| formula | space group | system | functional | remark | average volume per atom [Å³ per atom] | observed |
|---|---|---|---|---|---|---|
| CrS2 (chromium disulfide) | Pa-3 | - | HISS | - | 16 | - |
| TiRh7 | Fm-3m | - | HSE06 | - | 14 | - |
| CaTaP2 | R-3m | - | PET-OMAD-S (machine-learned potential) | - | 19 | - |
| GaRh3CaGe | P-6m2 | - | r2SCAN+D3(BJ)+SOC | - | 17 | - |
| N (nitrogen) | C2/c | uniaxial strain ε = +2% along [001] | PET-OMAD-S+D3(BJ) (machine-learned potential) | - | 24 | - |
| Lu4Sr3O9 | R3 | - | MACE-MPA-0 (machine-learned potential) | - | 15 | - |
| ZrTiSn2S2Se6 | Cm | - | optB88-vdW | - | 25 | - |
| Ga2Ni2RuCuCr2 | C222 | - | PET-OMat-S (machine-learned potential) | not the ground state | 13 | - |
| ordered Co2Si0.5Ge0.5 | Imma | - | PBEsol | - | 11 | - |
| Ru6ZrHf2Sc3 | Immm | - | r2SCAN | - | 17 | - |
| NaCl-type scandium monoselenide | - | - | MS2 | - | 20 | volume 20.09 Å³/atom (diffraction) |
| CoNiB2 | Amm2 | - | PET-OMat-S (machine-learned potential) | - | 8 | - |